Calculated properties

Calculations on Fe₃Co₃Ni in #107 ((110) biaxial strain, ε_∥ = +2.4%, ε_⊥ = 0) with DFT (PBEsol) yield a magnetic moment of 1.86 μB/atom.

Calculations on AuVS₂ in #166 (at 15 GPa) with r2SCAN meta-GGA yield a lattice parameter a of 3.051 Å, a lattice constant c of 22.46 Å, a mass density of 8.587 g/cm³, an average nearest-neighbor distance of 2.284 Å, a minimum first-shell coordination distance d_min of V of 2.280 Å and a longest V–X distance (X = first-shell neighbor) of 2.280 Å.

With r2SCAN meta-GGA, we obtain for Au₄InSb₃ in #65 (under biaxial strain of -1.5% in the (010) plane) an atomic volume of 22.6 Å^3/atom.

With r2SCAN meta-GGA, we obtain for Co₅PtCu in #107 a magnetic moment of 1.41 μB/atom.

With r2SCAN meta-GGA, we obtain for ordered RuSi₀.₅Ge₀.₅ in #225 a mass density of 9.651 g/cm³ and an average nearest-neighbor distance of 2.567 Å.

With r2SCAN meta-GGA, we obtain for TiWNi₂Si₄ in #10 a mean density of states in a window of roughly ±0.2 eV centred on E_F of 0.420 states/eV per atom.

With r2SCAN meta-GGA, we obtain for a two-dimensional crystal of SnS (at the lattice parameters of SnSe) (remark: doubtful: it relaxed to a cell whose proportions differ from the given one's by over 8%) an average electron effective mass of 0.26 m_0.

With DFT (PBEsol), we obtain for FeZn₂Al₆ in #189 (under biaxial strain of -1% in the (0001) plane) an atomic volume of 14.5 Å^3/atom.

With optB86b-vdW, we obtain for Ru₂NiPtSi₂ in #123 a bulk modulus of 230 GPa.

With DFT (PBEsol), we obtain for Y₃FeInS₇ in #173 (at the lattice parameters of La₃FeInS₇) a mean density of states in a window of roughly ±0.4 eV centred on E_F of 0.282 states/eV per atom, an electron spin polarization in an energy window around E_F of -75.06 % and a highest spin moment of any atom of 3.251 μB.

Calculations on ordered Si₀.₅Ge₀.₅O₂ in #82 with vdW-DF-cx yield a single-crystal elastic constant C33 of 66.97 GPa, a single-crystal elastic constant C44 of 25.24 GPa, a Poisson's ratio (Voigt–Reuss–Hill average) of 0.257, a longitudinal wave speed c_L in a polycrystal of 4.507 km s⁻¹, a polycrystalline shear wave velocity of 2.578 km s⁻¹ and a θ_D^el of 351.9 K.

Calculations on MgCd3Se3Te in Pmm2 with N12 yield an atomic volume of 23.3 Å^3/atom.

Calculations on Mo2TiSe6 in C2/m with r2SCAN+rVV10 yield an enthalpy of formation of -0.83 eV atom⁻¹.

Calculations on C₈H₁₈N₂O₄ in #12 (at 1 GPa) with evGW0@r2SCAN yield a calculated band gap E_g of 8.59 eV.

Calculations on Sb₆SeS₅ in #1 (at 1 GPa) with HSE06+D3(BJ) yield a mean density of states in a window of roughly ±0.4 eV centred on E_F of 0.063 states/eV per atom.

With PET-OMat-S (machine-learned potential), we obtain for Ga₇As₆Sb in #160 an enthalpy of formation of -0.29 eV atom⁻¹.

Calculations on Fe₂CoNi₈ in #12 with SevenNet-l3i5 (machine-learned potential) (remark: without LO-TO splitting) yield a highest-frequency Γ mode without LO–TO splitting of 259 1/cm.

With BEEF-vdW, we obtain for La₃LuBiSb₃ in #38 ((001) biaxial strain, ε_∥ = +1.5%, ε_⊥ = 0) a mean density of states in a window of roughly ±0.2 eV centred on E_F of 0.115 states/eV per atom.

Calculations on ordered In₀.₂₅Al₀.₇₅As₀.₂₅Sb₀.₇₅ in #156 with DFT (PBEsol) (remark: doubtful: the gap is so narrow that the bands may be inverted) yield a hole conductivity effective mass (directional harmonic mean) of 0.130 m_0.

With r2SCAN+D3(BJ)-ATM, we obtain for ordered In₀.₅Ga₀.₅P₀.₂₅Sb₀.₇₅ in #166 an enthalpy of formation of -0.02 eV atom⁻¹.

With DFT (PBEsol), we obtain for In₂Al₄P₅Sb in #156 an atomic volume of 23.4 Å^3/atom.

Calculations on WTa3S8 in P-6m2 with rev-vdW-DF2 yield a mean density of states in a window of roughly ±0.4 eV centred on E_F of 0.494 states/eV per atom.

Calculations on V₄SiSe₈ in #216 with r2SCAN meta-GGA yield an enthalpy of formation of -0.85 eV atom⁻¹.

Calculations on Li₃PSe₄ in #31 with r2SCAN+D3(BJ) yield a hole conductivity effective mass (directional harmonic mean) of 1.163 m_0.

With DFT (PBEsol), we obtain for ordered In₀.₄Ga₀.₂Al₀.₄As in #119 a calculated band gap E_g of 0.50 eV.

Calculations on ordered Mg₀.₅Cd₀.₅TlF₃ in #123 (at 3 GPa) with GLLB-SC yield an average electron effective mass of 0.53 m_0.

Calculations on Si in #206 (+3.6% uniaxial strain parallel to [001]) with r2SCAN meta-GGA yield an atomic volume of 18.8 Å^3/atom. Measurements on unstrained Si (Ia-3) find a volume of 18.26 Å³/atom (diffraction).

Calculations on Rh₄CoSi₂ in #166 (++− spin pattern) with optB86b-vdW yield a magnetic moment of 0.11 μB/atom.

Calculations on cubic Laves phase YCo₂ in #227 (under biaxial strain of -1.6% in the (111) plane) with DFT (PBEsol) yield a mean density of states in a window of roughly ±0.2 eV centred on E_F of 1.329 states/eV per atom, an electron spin polarization in an energy window around E_F of -34.69 %, a highest spin moment of any atom of 0.914 μB, a strain-induced change in total energy of 4.178 meV per atom and a mean in-plane stress σ_∥ (positive = tensile) of -2.659 GPa.

Calculations on TiSn2Te6 in R-3 (R-3 order with 33% unlike pairs) with MS-B86bl (remark: doubtful: it includes the strain energy of another functional's geometry) yield an enthalpy of formation of -0.27 eV atom⁻¹.

With r2SCAN meta-GGA, we obtain for AgHg₂GaS₄ in #121 an atomic volume of 23.8 Å^3/atom.

With DFT (PBEsol), we obtain for CaNb₂O₆ in #12 a θ_D^el of 470.4 K.